Within r2SCAN, SnCdAsP in C2, #5 is found to have an a of 8.390 Å, a b of 12.21 Å, a lattice constant c of 5.930 Å, a density of 5.209 g/cm^3 and a mean nearest-neighbour (NN) spacing of 2.572 Å. Within LDA, Au₃Pt₄Cr in I4/mmm, #139 is found to have a net magnetic moment μ of 0.35 μ_B/atom. Within PBEsol, Hg₂Zn₃MgTe₆ in C2, #5 is found to have an orientationally averaged effective hole mass (harmonic average) of 0.144 mₑ. Within MACE-MPA-0 (machine-learned potential), VTiAs in P6̄2m, #189 is found to have a C44 of 99.92 GPa, a Poisson's ratio (Voigt–Reuss–Hill average) of 0.288, an aggregate compressional wave velocity VP of 6.400 km/s, an aggregate shear-wave velocity VS of 3.489 km/s and a Debye temperature from elastic wave velocities of 473.5 K. Pd₄Hf₃Si₄ in Immm, #71 was studied in r2SCAN, where its density equals 10.23 g/cm^3, its mean nearest-neighbour (NN) spacing equals 2.514 Å, its a equals 3.962 Å, its b equals 6.754 Å, its lattice constant c equals 13.02 Å and its Pd-site bond length averaged over the 10 nearest neighbours equals 2.711 Å. Within r2SCAN, Pt₂CoMo in Pmm2, #25 (spins 90° spiral) (remark: doubtful) is found to have a total energy relative to the calculation initialised with parallel magnetic moments of 16.81 meV per Co atom. NiW₇ in I4/mmm, #139 was studied in EAM (force field), where its bulk modulus B equals 264 GPa. Within LDA, PtNp in Cmcm, #63 is found to have a net magnetic moment μ of 1.89 μ_B/atom. C5H4N2O3S2 in P-1 (-3.6% biaxial strain in the (001) plane, other dimensions held) was studied in rVV10, where its conduction-band effective mass equals 2.26 mₑ. In₂Cu₂NiAuZr₂ in P4̄m2, #115 was studied in r2SCAN, where its volume equals 16.9 A^3/atom. Within PBEsol, SnNi₂La₂SiAs₂ in P4mm, #99 (-1% biaxial strain in the (001) plane) is found to have a N(E) within ~0.2 eV of EF of 0.595 states/eV per atom, an energy difference ΔE with respect to the unstrained lattice of 2.130 meV per atom and an average in-plane normal stress (+ tensile, − compressive) of -1.643 GPa. Within r2SCAN, LuGaO₃ in R3m, #160 (on the lattice of GaInO3) is found to have an orientationally averaged effective hole mass (harmonic average) of 1.968 mₑ. Ni₉Pt₂Co in P4/mmm, #123 (+1.6% uniaxial strain along [100], other dimensions held) was studied in EAM (force field), where its energy difference ΔE with respect to the unstrained lattice equals 2.249 meV per atom and its tension-positive uniaxial stress equals 3.936 GPa. Within PBEsol, CdLiAgSiSe₄ in I4̄, #82 is found to have a formation enthalpy of -0.56 eV/atom. Within r2SCAN, W8Co in I4/mmm (on the lattice of V8Co) is found to have a net magnetic moment μ of 0.26 μ_B/atom. PbRb₂Se₂ in Ibam, #72 (on the lattice of Rb2PbTe2) was studied in HSE12, where its calculated band-gap energy equals 2.26 eV. Within PBEsol, ScBaGeF in P4/nmm, #129 is found to have a calculated band-gap energy of 0.56 eV. Co₂W in Fd3̄m, #227 (spins alternating (001) planes) was studied in r2SCAN, where its net magnetic moment μ equals 0.00 μ_B/atom. Mn2Ga2Si in P-3m1 (spins ferromagnetic) was studied in RPA@PBEsol (remark: doubtful: it includes the strain energy of another functional's geometry), where its formation enthalpy equals -0.17 eV/atom. Within SevenNet-l3i5 (machine-learned potential), Ni₂NpGe₂ in P4/mmm, #123 (+1% uniaxial strain along [001]) is found to have a volume of 16.3 A^3/atom. CuAu₂CoGe₂ in Immm, #71 was studied in PET-OMat-S (machine-learned potential), where its formation enthalpy equals 0.04 eV/atom. CdO (cadmium(II) oxide) in P6₃mc, #186 was studied in SCAN, where its volume equals 16.4 A^3/atom. Experimentally, CdO (Fm-3m) has a volume of 12.94 Å³/atom (diffraction). GaHgCdCuSe₄ in I4̄, #82 was studied in evGW0@r2SCAN, where its calculated minimum direct band gap equals 0.448 eV. Cd₅SnS₂Se₄ in C2/m, #12 was studied in PET-MAD-S 1.6 (machine-learned potential), where its formation enthalpy equals -0.63 eV/atom.